Calculated properties

| crystal | symmetry | case | experimental value | method | remark | result |
|---|---|---|---|---|---|---|
| interstitial H near the interfaces of the Hf0.5Zr0.5O2/SiO2/Si(001) structure | - | 6.5 Å into the Si from interface 1, the upper (001) face of Si against SiO2, bonded to 2 Si at charge +1, bonded to 1 Si at charge -1 | - | r2SCAN meta-GGA | one site in one model; its depth differs with its charge; the same calculation in HSE06 missed its lab check | effective correlation energy U (charge 0) -0.07 eV |
| reaction Ca(OH)2(g) + e⁻ → Ca(OH)(g) + OH⁺(g) + 2e⁻ | - | - | - | ωB97M-V//ωB97X-D3(BJ) | not checked against measurements | thermochemical threshold energy at 0 K 17.66 eV |
| Si2N2O | Cmc2_1 | complex of a substitutional Al impurity at the Si site and an interstitial H atom, charge -1, spin 1/2, about C1 symmetry, nucleus: O with 2 Si at 1.62 Å, 2.39 Å from the atom with the most spin | - | HSE06 hybrid DFT | this charge is never the stable one | net p spin on the atom (in its PAW sphere) 0.020 electrons |
| surface reaction TiF4(ads) + AlCl3(ads) → AlCl3F(ads) + TiF3(ads) on Al-terminated Al3Ti(110) | - | - | - | harmonic transition-state theory on r²SCAN+rVV10//rev-vdW-DF2 | the same calculation in rev-vdW-DF2 missed its lab check on barriers; may include the slab's own magnetism | log10 of the backward rate constant in s⁻¹ (300 °C, per site at unit coverages) 10.9 |
| zircon (ZrSiO4) | - | substitutional Au impurity at the Si site, atoms exchanged with reservoirs of the pure elements | - | r²SCAN with HSE06 band edges | not converged with the cell's size; not checked against measurements | formation energy with Fermi level in mid gap 11.79 eV; most stable charge with Fermi level in mid gap -1 e |
| bare (111) surface of Cu2O | - | ordered monolayer of the carboxylic acid C7H6O2 (R-COOH → RCOO* + H*, R = phenyl, H* on a surface anion) | - | optB88-vdW on rev-vdW-DF2 geometries | this kind of calculation missed its lab check; a non-stoichiometric surface may be more stable; at one density or more, not every molecule is bonded to the surface; at one density or more, protons moved, so the layer isn't quite the equation's product; at one density or more, includes a rearrangement of the surface | packing density with the lowest energy per molecule (out of 3.23 and 4.84) 3.23 molecules/nm² |
| clean (110) surface of RuAl | - | Cl atom (bonded to Ta) of intact adsorbed TaCl5, 1.00 nm⁻² coverage | - | PBEsol ΔSCF on r²SCAN+rVV10 geometries | not checked against measurements; at best metastable, as a reacted form is lower; a charge-transfer final state, so the main line may lie higher | core-level Cl 2p3/2 binding-energy shift (relative to Cl bonded to Ta in gaseous TaCl5, 2.27 Å from its heavy neighbour, after adding the adsorbate-free surface's work function) -3.68 eV |
| Si(100)-(2×1) with two H per dimer, one on each dimer atom | - | reaction SiH3Me → SiH2Me* + H* (opening one of the surface's Si-Si bonds; SiH3Me = methylsilane), slab cell with a surface area of 1.18 nm² | - | r²SCAN+rVV10 | not checked against measurements | reaction energy (from the separated reactants to the adsorbed products) -0.25 eV |
| Mo adatom on freestanding h-BN (monolayer) with a four-atom pore, made by removing one N and its three neighbours, with all 6 rim atoms replaced by O | - | at its adsorption site | - | r²SCAN+rVV10 | - | Bader charge of Mo 0.10 e; Hirshfeld moment of Mo 5.61 μB; net spin moment 6 μB; shortest Mo-O distance 3.13 Å; shortest Mo-B distance 3.44 Å |
| gas-phase dissociation of the weakly bound complex HCOCl⁻ into CHCl and O⁻ | - | - | - | ωB97M-V//ωB97X-D3(BJ) | not checked against measurements; a ground state's spin is unsure | dissociation energy at 0 K 6.92 eV |
| the reaction WOF4(g) + 5/2 Si2H6(g) → WSi2(s) + 2 SiF2(g) + SiO(g) + 15/2 H2(g) | - | - | - | ωB97M(2) with measured sublimation enthalpies and rev-vdW-DF2's formation energy of the solid | the same calculation in ωB97M-V missed its lab check | reaction enthalpy at 298 K -0.96 eV |
| wurtzite AlN with B on 8.33% of the cation sites | - | (0001) film at +3% biaxial strain, one quasi-random Al44B4N48 cell, uniform polarization reversal through the layered hexagonal structure | - | GGA-PBEsol | the same calculation in r2SCAN+rVV10 missed its lab check; real films switch at far lower fields | intrinsic coercive field from the path's steepest slope (forward) 22.6 MV/cm; intrinsic coercive field from the path's steepest slope (backward) 22.8 MV/cm |
| Ba4Bi3 | I-43d | at the r2SCAN equilibrium geometry | - | GGA-PBEsol | without dispersion, so weakly bound layers or chains may lie too far apart | mean Fermi velocity 2.07 ×10⁵ m/s |
| reaction Rh(EtCp)(cod)(g) + 39/2 H2(g) → Rh(s) + 15 CH4(g) | - | cod: 1,5-cyclooctadiene | - | ωB97M-V with measured sublimation enthalpies | this method missed its lab check | reaction enthalpy at 298 K -14.23 eV |
| the gas-phase dissociative electron attachment e⁻ + Ta(NEt)F3 → TaF3 + NEt⁻ | - | - | - | B2GP-PLYP-D3(BJ)//ωB97X-D3(BJ) | not checked against measurements | thermochemical threshold energy at 0 K 5.83 eV |
| C2F5⁻ + Br dissociation channel of electron attachment to an isolated C2F5Br molecule | - | parent molecule: bromopentafluoroethane | - | CCSD(T)//ωB97X-D3(BJ) | not checked against measurements | thermochemical threshold energy at 0 K 1.00 eV |
| germanium-doped ZrO2 in the polar Pca2_1 phase, Ge on 6.25% of cation sites | - | (001) epitaxial film, biaxial strain of +1%, alloy modelled by one Zr30Ge2O64 SQS, spatially uniform switching where the spacer layers turn polar and the polar layers turn into spacers | - | DFT-LDA | not checked against measurements | switching barrier 15.2 meV per formula unit; energy of the reversed state relative to the start, with the dopants left in place 0.0 meV per formula unit; spontaneous polarization (half the charge switched along c) 43.8 μC/cm² |
| amorphous Al2O3 with 7.2 OH per 100 Å² of surface | - | reaction OH* + Hthd → thd* + H2O (Hthd = 2,2,6,6-tetramethyl-3,5-heptanedione (enol)), 2.22 nm² supercell, gas pressure 10 Pa | - | transition-state theory on r²SCAN+rVV10 | not checked against measurements; one patch of a glass that a learned potential made; the slab has a lower form | Arrhenius activation energy of desorption of the gaseous product (250 °C) 0.70 eV; log10 of the prefactor of desorption of the gaseous product in s⁻¹ (250 °C) 16.8; log10 of the rate constant of desorption of the gaseous product in s⁻¹ (250 °C) 10.0 |
| HBr adsorbed on Si-terminated TiSi(210) (axes b < c < a) | - | - | - | rev-vdW-DF2 | - | shortest bond from adsorbate Br to surface Ti 2.76 Å; Br-H bond length within the adsorbate 1.46 Å |
| CH2C⁻ + H dissociation channel of electron attachment to an isolated C2H3 molecule | - | parent molecule: vinyl radical | - | r²SCAN-D4//ωB97X-D3(BJ) | not checked against measurements | thermochemical threshold energy at 0 K 2.89 eV |
| gas-phase dissociation c-Si5H10 → H9Si5 (SMILES [SiH]1[SiH2][SiH2][SiH2][SiH2]1) + H | - | parent molecule: cyclopentasilane | - | CCSD(T)//ωB97X-D3(BJ) | not checked against measurements | bond dissociation energy at 0 K 3.64 eV |
| atomic Br adsorbed on fluorinated monoclinic HfO2(-111), with 18.3 F per nm² | - | coverage 0.76 per nm² | - | ωB97M-V//r²SCAN+rVV10 | not checked against measurements; the surface is metastable, as it has a lower form; a bond of the surface opens | adsorption energy (negative if bound) -0.31 eV; adsorption energy (against half a free Br2 molecule) 0.71 eV |
| non-crystalline In-Ga oxide of metal composition In:Ga = 1:1 | - | O atom (bonded to 2 In; 3.74 Å from the defect) at an O vacancy holding one H (charge +1; as H on metal; the missing O was bonded to 3 In; nearest metals In at 2.0 Å, In at 2.1 Å, In at 2.5 Å, Ga at 3.2 Å and In at 3.5 Å) | - | HSE06 on r²SCAN geometries | such values missed their lab check; a learned potential made the glass | quadrupole coupling C_Q of ¹⁷O 6.11 MHz |
| AlAs | - | interstitial Au atom, best-case growth conditions for incorporation, μ_Au = 0 eV with the elemental standard state as zero | - | r²SCAN with HSE06 band edges | a lower state may be missing; not checked against measurements | formation energy with Fermi level at valence band top (charge +1) 1.12 eV; formation energy with Fermi level at valence band top (charge -1) 4.33 eV |
| gas-phase ion-pair formation e⁻ + SnH3(iPr) → SnH3⁻ + iPr⁺ + e⁻ | - | - | - | B2GP-PLYP-D3(BJ)//ωB97X-D3(BJ) | not checked against measurements | thermochemical threshold energy at 0 K 8.10 eV |
| MgO | Fm-3m | recoiling Mg atom, bonded to 6 O, 184-atom cell at 0 K, kicked about 3° off [110], 43° from pointing at a bonded neighbour, on a line that passes 0.1 Å from the Mg atom 3.0 Å ahead, one trajectory after a recoil of 35.7 eV | - | r²SCAN molecular dynamics | - | potential energy over the perfect crystal's (at 34.86 fs) 19.25 eV; potential energy over the perfect crystal's (at 52.02 fs) 21.47 eV |
| gas-phase reaction NbCl5(AsH3) → NbCl5 + AsH3 | - | - | - | a collision-limit estimate on ωB97M(2)//PBE0-D3(BJ) | not checked against measurements | log10 of an upper bound on the high-pressure rate constant in s⁻¹ (200 °C) 12.4 |
| CrB-type ZrAl | Cmcm | - | formation enthalpy -106 kJ/mol (Knudsen effusion) | RPBE//rev-vdW-DF2 | - | formation energy -0.5 eV/atom |
| gaseous BH2F⁺ | - | doublet, cation of: fluoroborane | - | ωB97X-D3(BJ) | - | harmonic wavenumber (mode 1 of 6 in ascending order) 439 cm-1; harmonic wavenumber (mode 2 of 6 in ascending order) 684 cm-1; harmonic wavenumber (mode 3 of 6 in ascending order) 874 cm-1; harmonic wavenumber (mode 4 of 6 in ascending order) 1546 cm-1; harmonic wavenumber (mode 5 of 6 in ascending order) 1675 cm-1; harmonic wavenumber (mode 6 of 6 in ascending order) 2213 cm-1 |
| ion-pair production in the gas phase (e + SbOBr → SbO⁺ + Br⁻ + e) | - | - | - | r²SCAN-D4//ωB97X-D3(BJ) | not checked against measurements | thermochemical threshold energy at 0 K 7.86 eV |
| Ir(PF3)4 adsorbed on Ir(111) | - | - | - | r²SCAN+rVV10//rev-vdW-DF2 | the same calculation in rev-vdW-DF2 missed its lab check; some starts fell apart, so it may be short-lived | formation energy (against Ir(s), HF(g), PH3(g) and H2(g)) -10.86 eV |
| gaseous AlF2 | - | name: aluminium difluoride | - | ωB97X-D3(BJ) | - | Hirshfeld charge on the Al atom 0.60 e; Hirshfeld charge on each F atom -0.30 e; Hirshfeld spin population on the Al atom 0.88; Hirshfeld spin population on each F atom 0.06 |